When Rb6MnO4 in P63mc, #186 is calculated with r2SCAN meta-GGA, the net magnetization is 0.00 μB per atom.

Experiment gives PdZn (P4/mmm) a volume of 14.06 Å³/atom (diffraction). When L10 PdZn in P4/mmm is calculated with DFT (PBEsol), the average volume per atom is 13.7 Å³ per atom.

We ran SevenNet-0 (machine-learned potential) on BaSrSnZrO6 in Pmmm, #47 and found that its heat of formation is -2.75 eV atom⁻¹.

When ordered Hf0.5Ti0.5Si in Pmmm, #47 is calculated with DFT (PBE), the heat of formation is -0.47 eV atom⁻¹.

We ran SevenNet-0 (machine-learned potential) on La3Ir4Fe4B6 in Fmm2, #42 and found that its heat of formation is -0.53 eV atom⁻¹.

Experiment gives unstrained Ga2O3 (corundum, R-3c) a smallest direct gap of 5.32 eV. We ran HSE06@PBE on corundum-type Ga2O3 (+2% strain along the [0001] axis, no transverse cell relaxation) and found that its calculated smallest direct gap is 4.367 eV.

When WVS3Se in P3m1 is calculated with DFT-LDA, the net magnetization is 0.10 μB per atom.

We ran PW91 on Ca3PbSe in Pm-3m, #221 (at 1 GPa) and found that its average volume per atom is 32.2 Å³ per atom.